## In2Ga2AlP5 (010) surface (space group #44), film thickness 7.9 Å
HSE06 results
electron affinity: 3.91 eV

## ZrTiSi2 (space group Pmn21), (100) surface, 3.7 Å film
LDA results
work function: 4.25 eV

## ZB indium(III) phosphide
PBE results
bulk modulus: 61 GPa
experiment: bulk modulus = 71 GPa (from measured elastic constants)

## strontium dialuminate (space group #15), neutral Al vacancy (site 2 of 2), cell size N_atoms = 24
revPBE results
net spin moment of the cell: 3 μB
largest spin moment on one atom: 0.791 μB

## M'-yttrium tantalate (space group #13), substitutional Lu impurity at the Y site, on 1 of 4 sublattice sites
AM05 results
remark: doubtful: it includes the strain energy of another functional's geometry
substitution energy: -0.11 eV

## Zn2SSe (space group P3m1), (11-20) surface, 5.9 Å film
HSE06+D3(BJ)-ATM results
theoretical smallest direct gap: 3.398 eV

## TaNi3 (space group Pmmn)
PET-OMat-S (machine-learned potential) results
formation energy: -0.36 eV/atom

## rock salt indium(III) nitride (110) surface (space group #225), film thickness 11.5 Å
revPBE results
remark: doubtful: it includes the strain energy of another functional's geometry
surface energy: 1.26 J/m2